Simulation summary

Formula & Symmetry & System & measured & Theory & Remark & Volume [Å3/atom] \\
\hline
CaHgGe & P63/mmc & - & - & PET-MAD-S 1.6 (machine-learned potential) & - & 24.4 \\
FeNiPd3Au intermetallic & Pmmm & 1 + 1 superlattice & - & PET-OMat-S (machine-learned potential) & - & 14.6 \\
ZrPdPtSiGe & C222 & 1 + 1 superlattice & - & PET-OMAD-S (machine-learned potential) & - & 16.1 \\
Cd2Zn2S2SeTe & P-4 & 2 + 2 superlattice & - & Stillinger-Weber (force field) & - & 25.1 \\
L12 Pt3Ag & Pm-3m & - & volume = 14.83 Å³/atom (diffraction) & PBEsol & - & 15.3 \\
SnZnGePAs & P1 & - & - & HSE06 & - & 22.0 \\
Nb2Ru4TiAl intermetallic & P4/mmm & 1 + 1 superlattice & - & r²SCAN & - & 14.8 \\
AlB2-type zirconium boride & - & - & volume = 10.18 Å³/atom (diffraction) & PET-OMat-S (machine-learned potential) & - & 10.3 \\
ZnYAsO & P4/nmm & - & - & PBEsol & - & 16.8 \\
HfCr2 & Fd-3m & - & - & optB88-vdW & - & 14.6 \\
NbAs2 & C2/m & - & volume = 18.01 Å³/atom (295 K, diffraction) & LAK & - & 18.8 \\
BaCo3Pb2 & P6/mmm & - & - & HISS & doubtful: the cell isn't fully relaxed & 23.9 \\
Cd4Ag & I4/m & - & - & r²SCAN & doubtful & 20.4 \\
barium sulfide Ba6S5 & C2/m & - & - & PET-OMAD-S (machine-learned potential) & - & 34.3 \\
BiInTeSe & P3m1 & 3 + 3 superlattice & - & r²SCAN & - & 31.1 \\
strontium nickel gallium silicide SrNi2GaSi & P4/nmm & - & - & PBEsol & - & 16.4 \\